crystal & symmetry & experiment & theory & remark & computed E$_{gap}$ [eV] \\
\hline
K$_2$MnGeBr$_6$ & R$\bar{3}$ & - & HSE06 & - & 3.17 \\
Li$_3$ErAs$_2$ & P$\bar{3}$m1 & - & r2SCAN & 4f levels left out & 0.47 \\
Y$_2$FePuO$_8$ & Cmmm & - & r²SCAN+U & - & 1.64 \\
Zn2MnWN4 & I-42m & - & HSE06 & - & 2.33 \\
CoNi$_2$Cu & R3m & - & r2SCAN & - & 0.00 \\
CuMg$_{14}$ZnO$_{16}$ & Pmmm & - & HSE06 & - & 3.05 \\
bismuth sulphide & C2/m & Bi2S3 (orthorhombic, Pnma): band gap 1.25 eV & HSE06 & - & 1.17 \\
Pb$_2$In$_3$PaTe$_6$ & C2/m & - & HSE06 & - & 0.93 \\
LiAc$_2$WO$_6$ & P2$_1$/c & - & r²SCAN+U & - & 1.74 \\
Cr3Rh3S8 & P-1 & - & r2SCAN & - & 0.00 \\
CuGaTiSe$_3$ & Cmcm & - & r2SCAN & - & 0.00 \\
spinel Y$_2$MgTe$_4$ & - & - & HSE06 & - & 1.30 \\
Ba$_3$ScTi$_2$O$_8$ & P$\bar{3}$m1 & - & HSE06 & - & 0.00 \\
La$_2$PSe & Pmmn & - & r²SCAN+rVV10 & - & 0.00 \\
MgAgAl & Amm2 & - & r2SCAN & - & 0.00 \\
NiSi3 & P21/m & - & r2SCAN & - & 0.00 \\
Tl$_3$As$_2$F$_9$ & P$\bar{3}$m1 & - & HSE06 & - & 3.60 \\
spinel magnesium scandium sulfide & - & band gap 3.0 eV (powder, 300 K, optical) & HSE06 & - & 2.63 \\
KZnSb & P$\bar{6}$m2 & - & HSE06 & - & 1.24 \\
Ca2LaNi6Pt3 & R-3m & - & r2SCAN & - & 0.00 \\
CaV$_2$TeO$_8$ & C2/m & - & HSE06 & - & 2.64 \\
PbHgMnCl$_6$ & P$\bar{3}$1c & - & HSE06 & - & 3.48 \\
trizinc diphosphate & P$\bar{1}$ & - & HSE06 & - & 5.28 \\
Mg$_7$Si$_8$O$_{22}$(O$_2$) & C2/m & - & HSE06 & - & 5.68 \\